Computed values

Q: What does PET-OMat-S (machine-learned potential) give for PtNi3Al4 (Pm)?
A: The E_f is -0.7 eV per atom.

Q: What does PBE give for NiPt (R-3m)?
A: The E_f is 0.0 eV per atom.
Experimentally, NiPt (P4/mmm) has a formation enthalpy of -19 kJ/mol (298 K, calorimetry).